| Crystal | Symmetry | Theory | G [GPa] | Elastic modulus [GPa] | experimental value |
|---|---|---|---|---|---|
| ScSb<sub>24</sub>As<sub>7</sub>S<sub>48</sub> | Cm | r2SCAN+D4 | 16 | 39 | - |
| Al2Au2Nd | P4/nmm, #129 | r2SCAN | 44 | 116 | - |
| Sc5Hf5Si6 | Amm2 | r2SCAN | 76 | 186 | - |
| SrPd<sub>6</sub>Ga<sub>4</sub> | P-6m2 | r2SCAN | 47 | 125 | - |
| Nd<sub>2</sub>Mo<sub>3</sub>O<sub>12</sub> | C2/c | r2SCAN | 33 | 84 | - |
| Mg18Zn8FeO27 | C2/m | r2SCAN | 103 | 258 | - |
| Cu2ZnSiO4 | Pc | r2SCAN | 27 | 75 | - |
| Mg<sub>2</sub>MnNb<sub>2</sub>O<sub>8</sub> | C2/c | r2SCAN+U | 64 | 166 | - |
| 6H-SrIrO<sub>3</sub> | - | PBEsol | 49 | 133 | - |
| Sc<sub>35</sub>FeSb<sub>18</sub>P<sub>18</sub> | P3m1 | PBEsol | 39 | 101 | - |
| hexagonal ZrO | P-62m | LDA | 130 | 329 | - |
| Li<sub>24</sub>RhNb<sub>7</sub>O<sub>32</sub> | Cm | r2SCAN | 64 | 159 | - |
| La2Cu9In3 | Pnnm | r2SCAN | 42 | 110 | - |
| PdPtGe<sub>2</sub> | P2<sub>1</sub>/m | r2SCAN | 60 | 158 | - |
| Zr<sub>7</sub>Co<sub>3</sub> | P6<sub>3</sub>mc | r2SCAN | 32 | 89 | - |
| In<sub>4</sub>Se<sub>3</sub> | Pnnm | r2SCAN+rVV10 | 18 | 47 | Young's modulus = 47 GPa (ultrasonic pulse-echo) |
| HgCd2Te2Se | I-4m2 | r2SCAN+rVV10 | 14 | 37 | - |
| CrZr<sub>31</sub>N<sub>32</sub> | Pm-3m | PBEsol | 159 | 399 | - |
| Ba3MoO6 | P21/c | r2SCAN | 30 | 83 | - |
| LiGaSe2 | Pna21 | r2SCAN | 19 | 50 | - |
| Ti<sub>2</sub>CN | P4/mmm | PBEsol | 213 | 512 | Ti2CN (alloy, Fm-3m): Young's modulus = 430 GPa (sound velocity) |
| Ca<sub>2</sub>Au<sub>2</sub>Bi | Cmmm | r2SCAN+rVV10 | 23 | 62 | - |
| Pr5Ge2Te2 | Cmce | r2SCAN+rVV10 | 30 | 75 | - |
| V<sub>6</sub>CoGa | Pm-3 | r2SCAN | 96 | 250 | - |
| NaCl-type YSb | - | PBEsol | 38 | 95 | - |
| AgPt<sub>8</sub>Sn<sub>7</sub>S<sub>8</sub> | P1 | r2SCAN | 53 | 138 | - |
| Cr<sub>4</sub>Al | I4/mmm | r2SCAN | 119 | 263 | - |
| TaIr2Zn | I4/mmm | r2SCAN | 114 | 300 | - |
| ZnSc<sub>2</sub>O<sub>4</sub> | Fd-3m | r2SCAN | 80 | 207 | - |
| spinel CuZr<sub>2</sub>S<sub>4</sub> | - | r2SCAN | 34 | 91 | - |
| Sc<sub>5</sub>N<sub>4</sub> | R-3m | r2SCAN | 89 | 223 | - |
| LiRuSn<sub>4</sub> | I4/mcm | r2SCAN+rVV10 | 55 | 136 | - |